Hf2TiVO8 (space group C2/m)
functional: GGA-PBEsol
highest spin magnetic moment among all atomic sites: 0.964 μ_B

Ba3ZrHf2O9 (space group P-3m1)
functional: GGA-PBEsol
remark: doubtful
hole effective mass (harmonic mean over directions): 1.154 m_e

Ru2Co3Ni3 (space group P4mm), same cell size and shape as Fe2Co3Ni3
functional: GGA-PBE
DOS near EF (about ±0.2 eV): 1.501 states/eV per atom
spin polarisation near the Fermi level: -7.00 %
highest spin magnetic moment among all atomic sites: 1.004 μ_B

In2BAlN4 (space group I-4), +2% biaxial strain in the (001) plane, other dimensions held
functional: r²SCAN
strain energy: 12.13 meV atom⁻¹
direction-averaged in-plane stress σip (positive for tension): 8.344 GPa

In2SeS, sheet, strained -1.5% along both in-plane axes
functional: GGA-PBE
remark: doubtful
valence band maximum below the vacuum level: 6.33 eV

SnSi4Ge5 (space group Cm), +1.5% uniaxial strain along [001]
functional: GGA-PBE
remark: doubtful: the gap is so narrow that the bands may be inverted
average electron effective mass: 0.12 m_e

HgMg2SeTe2 (space group I-4m2)
functional: PET-OMat-S (machine-learned potential)
remark: without LO-TO splitting
top zone-centre optical mode: 271 1/cm

Fe3Ni2 (space group C2/m), -2.25% strain applied along the [001] axis
functional: GGA-PBE
DOS near EF (about ±0.2 eV): 1.078 states/eV per atom
spin polarisation near the Fermi level: -54.05 %
highest spin magnetic moment among all atomic sites: 2.591 μ_B
strain energy: 6.312 meV atom⁻¹
uniaxial stress σ (positive in tension): -7.715 GPa
lab value: unstrained Fe0.6Ni0.4 (alloy, Fm-3m): ordered moment 2.44 μB (polycrystal, for Fe, 298 K, disordered, neutron scattering)

GeSnCl4, sheet, on the lattice of CdSnCl4
functional: WC
computed Eg: 2.35 eV

wurtzite zinc monoxide (space group P6_3mc), -1.5% (0001) biaxial strain
functional: PBE+D3(BJ)
strain energy: 3.895 meV atom⁻¹
direction-averaged in-plane stress σip (positive for tension): -3.218 GPa

A7 elemental antimony, -0.5% strain applied along the [11-20] axis
functional: GGA-PBE
strain energy: 0.164 meV atom⁻¹
uniaxial stress σ (positive in tension): -0.307 GPa

MgZnO2 (space group P3m1), under 3 GPa pressure
functional: GGA-PBEsol
mean atomic volume: 11.6 Å^3/atom

CrTi3HfN5 (space group I4mm)
functional: GGA-PBEsol
mean atomic volume: 9.7 Å^3/atom

Mg2ZnO3 (space group P-3m1)
functional: GGA-PBEsol
mean atomic volume: 9.5 Å^3/atom

VSSe (space group P-6m2)
functional: PBE+D3(BJ)
mean atomic volume: 17.7 Å^3/atom

Ir4SiGe (space group P-6m2)
functional: GGA-PBEsol
DOS near EF (about ±0.2 eV): 0.494 states/eV per atom

Cd2BiTaO6 (space group R-3), -3% (0001) biaxial strain
functional: GGA-PBEsol
computed Eg: 2.00 eV

NiPO3, sheet, same cell size and shape as TiPO3
functional: HSE
computed Eg: 4.03 eV

GeBi2Te4, sheet, +1% biaxial strain in its plane
functional: PET-OMat-S (machine-learned potential)
lowest ω_opt(Γ) (< 0 if imaginary): 21.47 1/cm

CsCl-type BeCo
functional: r²SCAN
DOS near EF (about ±0.2 eV): 0.866 states/eV per atom
Fermi velocity averaged over the Fermi surface: 3.739 10⁵ m/s
spin polarisation near the Fermi level: -63.53 %
highest spin magnetic moment among all atomic sites: 0.483 μ_B

SrScGeH (space group P-6m2)
functional: GGA-PBE
formation energy per atom: -0.56 eV/atom

Ge2HfN4 (space group Pm)
functional: GGA-PBEsol
remark: doubtful
hole effective mass (harmonic mean over directions): 1.829 m_e

Eu4TlAl (space group F-43m)
functional: PBE+U
mean atomic volume: 36.4 Å^3/atom

Hf2TiNbO8 (space group Cm)
functional: PW91
total magnetic moment per atom: 0.08 μB/atom

TiVO4 (space group Cm), -1.2% (010) biaxial strain
functional: PBEsol+U
highest spin magnetic moment among all atomic sites: 1.039 μ_B

MnFe (space group P4/mmm), +0.8% uniaxial strain along [001]
functional: GGA-PBE
remark: doubtful
mean atomic volume: 10.6 Å^3/atom

Hf2TiSnS8, sheet
functional: SCAN
CBM depth below vacuum: 5.69 eV

PtSn4 (space group Ccce)
functional: r²SCAN
unit cell dimension a: 6.469 Å
b-axis length: 11.53 Å
unit cell dimension c: 6.436 Å
mass per unit volume: 9.273 g/cm³
mean nearest-neighbour (NN) spacing: 2.801 Å
shortest Sn–X distance (X in the first shell): 2.801 Å
lab value: a = 6.418, b = 11.366, c = 6.384 Å (orthorhombic PtSn4, Ccce setting, diffraction refinement, on the paper's own axes)

Ir2Pd (space group I4/mmm)
functional: DFT-LDA
DOS near EF (about ±0.2 eV): 1.253 states/eV per atom
Fermi velocity averaged over the Fermi surface: 4.173 10⁵ m/s

CsBaBr3 (space group Pnma)
functional: MACE-MPA-0 (machine-learned potential)
mean atomic volume: 43.8 Å^3/atom

Sn3Ge2Si (space group Imm2)
functional: GGA-PBEsol
unit cell dimension a: 4.290 Å
b-axis length: 12.78 Å
unit cell dimension c: 6.081 Å
mass per unit volume: 5.273 g/cm³
mean nearest-neighbour (NN) spacing: 2.519 Å

TaP (space group I41md)
functional: PET-MAD-S 1.6 (machine-learned potential)
C44: 96.98 GPa
Poisson's ratio (Voigt–Reuss–Hill average): 0.256
longitudinal sound speed in the polycrystalline material: 5.164 km s⁻¹
transverse acoustic velocity vT in polycrystalline form: 2.958 km s⁻¹
Debye temperature from elastic constants: 390.8 K